First-principles data

[HSE06 hybrid DFT] CsLuCdTe3 (Cmcm): computed electronic band gap = 2.25 eV
[HSE06 hybrid DFT] Pb2Ti4O9F2 (C2/m): computed electronic band gap = 3.74 eV; vs experimental value: band gap 3.0 eV (powder, UV-visible diffuse reflectance)
[HSE06 hybrid DFT] ErMoB4 (Pbam) (remark: 4f levels left out): computed electronic band gap = 0.53 eV
[r²SCAN+D4] cubic Laves phase Au2Bi: computed electronic band gap = 0.00 eV; vs experimental value: band gap 0 eV (a metal, no gap)
[DD-RSH-CAM with spin-orbit coupling] anti-Ruddlesden-Popper Sr4P2O: computed electronic band gap = 2.19 eV
[HSE06 hybrid DFT] LiCdFeF6 (P-31c): computed electronic band gap = 5.23 eV
[r²SCAN+U] CuTi2O5 (C2/c): computed electronic band gap = 1.97 eV
[HSE06 hybrid DFT] InAlO3 (P63/mmc): computed electronic band gap = 4.05 eV
[HSE06 hybrid DFT] Mn2SiO4 (Pnma): computed electronic band gap = 3.78 eV
[GW (G₀W₀@HSE06)] In2GeTe (I-42d): computed electronic band gap = 0.49 eV
[r2SCAN meta-GGA] V5Ge3 (I4/mcm): computed electronic band gap = 0.00 eV; vs experimental value: band gap 0 eV (metallic, no gap)
[DD-r²SCANH] Mg3BN3 (magnesium boron nitride) (P4/mmm): computed electronic band gap = 1.97 eV
[r²SCAN+rVV10] KYTe2 (R-3m): computed electronic band gap = 1.60 eV
[HSE06 hybrid DFT] Ag3PO4 (silver phosphate) (P-3m1): computed electronic band gap = 1.41 eV
[r²SCAN+rVV10] As2O3 (arsenic trioxide) (P21): computed electronic band gap = 3.50 eV; vs experimental value: As2O3 (monoclinic, P21/c): band gap 4.0 eV
[HSE06 hybrid DFT] Ag2AlBSe4 (I-4): computed electronic band gap = 2.36 eV